Calculated properties

Measurements on unstrained MgSiAs2 (I-42d) find a band gap of 1.83 eV. Within B3PW91, chalcopyrite magnesium silicon arsenide ((001) biaxial strain, ε = +1.5%) is found to have a computed smallest direct gap of 2.153 eV, an energy relative to the unstrained cell of 2.448 meV/atom and a mean in-plane stress, positive in tension of 1.111 GPa.